First-principles data

crystal & symmetry & system & functional & remark & calculated VBM–CBM gap [eV] & experiment \\
\hline
Ca1 Mg1 S2 & - & (001) surface slab, about 8 Å thick, orientation given in the ordered crystal's axes, with manganese in place of the outermost magnesium & HSE06 & - & 3.13 & - \\
As6 Co1 Pd1(110) & C2/m & slab thickness = 8.9 Å & PBEsol+DMFT & - & 0.00 & - \\
Al1 Ga1 Li2 Se2 Te2 & P1 & - & HSE06 & - & 2.99 & - \\
LuFe4Ge2 & P42/mnm & (100) surface, 7.0 Å film & PBEsol & - & 0.00 & - \\
Au2 Ba3 Ca1 Cl2 O4 & Pm & - & TM & - & 2.20 & - \\
Bi1 Sb1 Se1 Te2 & R3̄m & 2D sheet, 2L & HSE06+D3(BJ) & - & 0.80 & - \\
ScPt2Zn2Ga2 & R-3m & - & HSE06 & - & 0.00 & - \\
Al2 As4 In3 Sb1(010) & Imm2 & slab thickness = 6.4 Å & r2SCAN+D3(BJ) & doubtful: the gap is so narrow that the bands may be crossed or inverted & 0.14 & - \\
Pt1 Te2 & P6₃mc & 2D sheet, 4L & r2SCAN+D3(BJ) & - & 0.00 & Pt1 Te2 (1T monolayer, P-3m1): band gap 0.51 eV (monolayer, film, scanning tunneling spectroscopy) \\
Ga4TeS3 & Cm & - & PBEsol+D3(BJ) & - & 1.15 & - \\
alpha-V2O5 & Pmmn & (100) surface, 3.5 Å film & r2SCAN & - & 2.83 & bulk V2O5 (Pmmn): band gap 2.23 eV \\
Ba1 Cl4 Zn1(001) & Pbcn & slab thickness = 3.4 Å & HSE12 & - & 6.27 & - \\